Simulation summary

monoclinic lutetium nickelate by HSE06 → calculated band-gap energy 1.82 eV
hexagonal Mg₂In [P6̄2m] by r2SCAN → formation energy -0.13 eV per atom
scheelite-type zirconium germanate by HSE06 → cell volume per atom 10.4 Å3/atom; vs experiment: volume = 10.41 Å³/atom (diffraction)
cubic Ba₆ZrS₈ [Fm3̄m] by diffusion Monte Carlo on cohesion (with LDA's fixed nodes) → DMC cohesive energy 4.94 eV per atom
cubic CeN (cerium nitride) [Fm3̄m], (3 1 1) facet by LDA → E_surf 1.70 J/m^2
tetragonal SnO₂ (tin dioxide) [I4̄2d] by HSE06 → calculated smallest valence-to-conduction band separation at the same k-point 4.01 eV; vs experiment: SnO2 (P42/mnm): band gap = 3.6 eV (n-type)
rhombohedral TbSc₂(011̄5) surface [R3̄m] by r2SCAN → WF 3.25 eV
tetragonal SrCoN(0 0 1) surface [P4₂/mmc] by r2SCAN → WF 1.90 eV
orthorhombic NiGaSn [Pnma] by r2SCAN → bulk modulus B0 102 GPa
Li2NiO2 [P-3m1], double counting: following, bands: r2scan, kelvin: 600 by r²SCAN+DMFT at 600 K with no U on the anions → relative DMFT spectral weight of the magnetic ions at the poorer gap edge (taken as 0 for no gap or a gap set by a wide band) 0.00 %
Fe3NiSi [R-3m] by r2SCAN → bulk modulus B0 194 GPa
hexagonal LiSrPO₄ (lithium strontium phosphate) [P6₁] by SCAN → cell volume per atom 12.5 Å3/atom
orthorhombic SrAsF₅ [Pbcm] by diffusion Monte Carlo on cohesion (with LDA's fixed nodes, against r²SCAN) → DMC correction to E_coh -0.03 eV per atom
hexagonal ZrTiAl [P6₃/mmc] by r2SCAN → cell volume per atom 18.5 Å3/atom
Ti2ZnGa3 [Cmmm] by anisotropic Eliashberg theory in r²SCAN → superconducting transition temperature from anisotropic Eliashberg theory with the r2SCAN functional 0.0 K
orthorhombic SrLaAu₃(1 0 1) surface [Cmcm] by r2SCAN → E_surf 0.74 J/m^2